Simulation summary

B3 ZnO by GGA-PBE => V/N 12 Å^3/atom; vs experiment: ZnO (P63mc): volume 11.90 Å³/atom (293 K, diffraction)
(11-20) Cd2SSe surface [P3m1, no. 156], 4.2 Å film by GGA-PBEsol => CBM depth below vacuum 3.8 eV